DFT results

Task: estimate the PET-OMat-S (machine-learned potential) result for WNb₂Cr₃N₆ [Cmmm, orthorhombic].
Answer: lowest optical-branch frequency at the BZ center (negative for an imaginary mode) -141.5 cm⁻¹

Task: estimate the PBE result for rock-salt MgS [Fm3̄m, cubic] (-1.5% (001) biaxial strain) (remark: without LO-TO splitting).
Answer: highest phonon wavenumber at q = 0 (without LO–TO splitting) 261 cm⁻¹
Experiment gives unstrained MgS (Fm-3m) a highest zone-centre phonon of 240 cm⁻¹ (infrared spectroscopy).